DFT results

When a (110) slab of tetragonal Ti5NbCo4 (space group P4/mmm, no. 123) (4.2 Å film) is calculated with PBEsol, the work function φ is 4.15 eV.
We ran DD-r²SCANH on a neutral Si interstitial in BaUSi2O8 (space group Cmcm) (24-atom cell) and found that its calculated electronic gap between occupied and empty levels is 2.935 eV.
When a (001) slab of orthorhombic Cs2MnSnTe4 (space group Fddd, no. 70) (19.0 Å film) is calculated with r²SCAN, the electron affinity (EA) is 3.39 eV.
We ran LDA on a two-dimensional crystal of rhombohedral SnZrO3 (space group R-3, no. 148) (3 layers) and found that its valence band maximum below the vacuum level is 5.09 eV.
We ran HSE06 on monoclinic Ca3Mg3Pd5AuGa6 (space group C2/m, no. 12) (close pair) (remark: doubtful: it includes the strain energy of another functional's geometry) and found that its pair interaction energy (negative = attractive) is 0.037 eV.
We ran mBEEF on a (100) slab of tetragonal Rh2PdSn (space group I4/mmm, no. 139) (4.1 Å film) and found that its density of states N(E) averaged over approximately EF ± 0.2 eV is 1.528 states/eV per atom.
We ran HSE06 on a neutral molybdenum-on-hafnium antisite defect (MoHf) in cubic HfZrMoIr (space group F-43m, no. 216) (32-atom cell) and found that its density of states N(E) averaged over approximately EF ± 0.4 eV is 0.510 states/eV per atom.
We ran r²SCAN on silver-site manganese (MnAg) in monoclinic ScAgSn2Se4 (space group P2/m, no. 10) (1 in 4) (remark: doubtful: the moment doesn't fit the electron count, so bands are partly filled on this k-mesh) and found that its total spin magnetic moment of the cell is 5.028 Bohr magnetons and its maximum local spin moment is 4.510 Bohr magnetons.
We ran GAM on monoclinic AgBi2F8 (space group C2/m, no. 12) (remark: doubtful: it includes the strain energy of another functional's geometry) and found that its heat of formation is -2.17 eV per atom.
When silver-site cadmium (CdAg) in tetragonal Y2RuAgC (space group P4/mmm, no. 123) (1 in 6) is calculated with HSE06, the substitution energy E_sub is -0.21 eV.
When a neutral sulfur vacancy defect (VS) (site 3 of 3) in rhombohedral TiSn3S7Se (space group R3m, no. 160) (24-atom cell, from the pure elements) is calculated with PBEsol, the formation enthalpy is 1.14 eV.
We ran r²SCAN on nitrogen-site carbon (CN) (next to 3 Nb and 3 Zr) in hexagonal ordered Hf0.5Zr0.5NbN2 (space group P-6m2, no. 187) (1 in 16) and found that its density of states N(E) averaged over approximately EF ± 0.4 eV is 0.368 states/eV per atom.
When a neutral hafnium-on-palladium antisite defect (HfPd) in tetragonal SrHfPd2 (space group P4/mmm, no. 123) (32-atom cell, from the pure elements) is calculated with PBEsol, the formation enthalpy is 3.19 eV.
When orthorhombic SrCo2O3 (space group Cmmm, no. 65) is calculated with PBEsol (remark: doubtful: it relaxed to a cell whose proportions differ from the given one's by over 8%), the volume is 12.7 Å3/atom.
We ran PBEsol on tetragonal MgZn2Se3 (space group I-4m2, no. 119) and found that its single-crystal elastic constant C13 is 48.77 GPa, its single-crystal elastic constant C33 is 79.36 GPa, its single-crystal elastic constant C44 is 28.92 GPa, its Poisson's ratio from the Hill-averaged bulk and shear moduli is 0.330, its polycrystalline longitudinal sound velocity is 4.379 km/s and its transverse acoustic velocity vT in polycrystalline form is 2.204 km/s.
When tetragonal ordered Mg0.75Zn0.25O (space group P4/nmm, no. 129) is calculated with r²SCAN+D3(BJ), the calculated widest band gap in the vicinity of the Fermi level is 3.409 eV and the calculated electronic gap between occupied and empty levels is 3.409 eV.
We ran PBEsol on tetragonal Cu4Zn5 (space group I4/mmm, no. 139) and found that its density of states N(E) averaged over approximately EF ± 0.4 eV is 0.237 states/eV per atom.
When NbCrC2 (space group P4/mmm) is calculated with PBEsol, the magnetic moment is 0.43 Bohr magnetons per atom.
Experimentally, bulk LiCl (Fm-3m) has a band gap of 9.4 eV. We ran r²SCAN+D4 on a (100) slab of tetragonal lithium chloride (LiCl) (space group P42/mnm, no. 136) (13.1 Å film) and found that its calculated min. direct gap is 6.547 eV.
We ran HSE06+D3(BJ) on a neutral tellurium vacancy defect (VTe) (site 1 of 3) in trigonal ordered In0.5Ga0.5Se0.25Te0.75 (space group P3m1, no. 156) (32-atom cell) and found that its calculated widest band gap in the vicinity of the Fermi level is 0.433 eV and its calculated electronic gap between occupied and empty levels is 0.433 eV.
We ran r²SCAN on hafnium-site vanadium in tetragonal ordered Hf0.5Ti0.5NiGe2 (space group P4mm, no. 99) (1 in 4) and found that its density of states N(E) averaged over approximately EF ± 0.4 eV is 0.660 states/eV per atom.
When triclinic SnAu2F8 (space group P-1, no. 2) is calculated with r²SCAN+D3(BJ) (remark: doubtful), the direction-averaged hole mass mh (harmonic mean) is 5.775 m₀.
When selenium-site antimony (SbSe) in tetragonal ordered HgSe0.25Te0.75 (space group P-4m2, no. 115) (1 in 4) is calculated with r²SCAN, the calculated electronic gap between occupied and empty levels is 0.000 eV.
We ran PBEsol on the (100) surface of PtCu2Al (space group I-4m2) (5.6 Å film) and found that its E_surf is 1.89 J/m2.